DFT results

| crystal | space group | system | theory | remark | result | experiment |
|---|---|---|---|---|---|---|
| ordered NbMoS1.5Se2.5 | P3m1 | - | GFN1-xTB (tight binding) | without LO-TO splitting | top optical phonon 370 cm⁻¹ | - |
| 14H-SiC | - | uniaxially strained by +0.8% along [11-20] | PBEsol | - | lattice constant a 3.083 Å; lattice constant c 35.24 Å; density 3.198 g/cm³; mean distance to the nearest neighbour 1.887 Å; shortest distance from Si to its first shell of neighbours 1.886 Å; longest distance from Si to its first shell of neighbours 1.895 Å | unstrained SiC (P3m1): a = 3.08, c = 35.277 Å (diffraction); unstrained SiC (hexagonal, P63mc): density 3.2 g/cm³ (300 K) |
| SnSe2 | - | atomically thin sheet | PBE | - | ionization potential 6.24 eV | - |
| Li6SbFe5O12 | C2 | - | r²SCAN | - | largest spin moment on one atom 4.090 μB | - |
| Si2CGe | R3m | uniaxially strained by -0.5% along [0001] | PBE | - | lattice constant a 3.467 Å; lattice constant c 17.86 Å; density 3.773 g/cm³; mean distance to the nearest neighbour 2.048 Å; shortest distance from Si to its first shell of neighbours 1.915 Å; longest distance from Si to its first shell of neighbours 2.071 Å | - |
| CoPdSi2 | P2_1 | (100)-plane biaxial strain: +2% | r²SCAN | - | density of states within about 0.2 eV of the Fermi level 0.406 states/eV per atom; energy relative to the unstrained cell 6.554 meV/atom; mean in-plane stress, positive in tension 4.189 GPa | - |
| NbSe2 | - | sheet | PBE | - | lowest optical phonon at the zone centre (negative if imaginary) 140.3 cm⁻¹ | - |
| AlN | F-43m | +0.8% biaxial strain in the (001) plane | MEAM (force field) | - | energy relative to the unstrained cell 0.735 meV/atom; mean in-plane stress, positive in tension 1.380 GPa | - |